C7H3F2N (P21/m): calculated and measured properties

Volume: lab: 11.80 Å³/atom (172 K, diffraction) | calculated: r2SCAN+D3(BJ)-ATM 11.39 Å³/atom; PET-OMAD-S+D3(BJ) (machine-learned potential) 11.27 Å³/atom; r2SCAN+D4 11.37 Å³/atom; PET-MAD-S 1.6+D3(BJ) (machine-learned potential) 11.5 Å³/atom; PBEsol+D3(BJ) 11.32 Å³/atom; SevenNet-l3i5+D3(BJ) (machine-learned potential) 11.41 Å³/atom; rVV10 11.25 Å³/atom; r2SCAN+rVV10+SOC 11.09 Å³/atom; HSE06+D3 11.7 Å³/atom; r2SCAN+D3(BJ) 11.29 Å³/atom; PET-OMat-S+D3(BJ) (machine-learned potential) 11.82 Å³/atom; HSE06+D3(BJ) 11.71 Å³/atom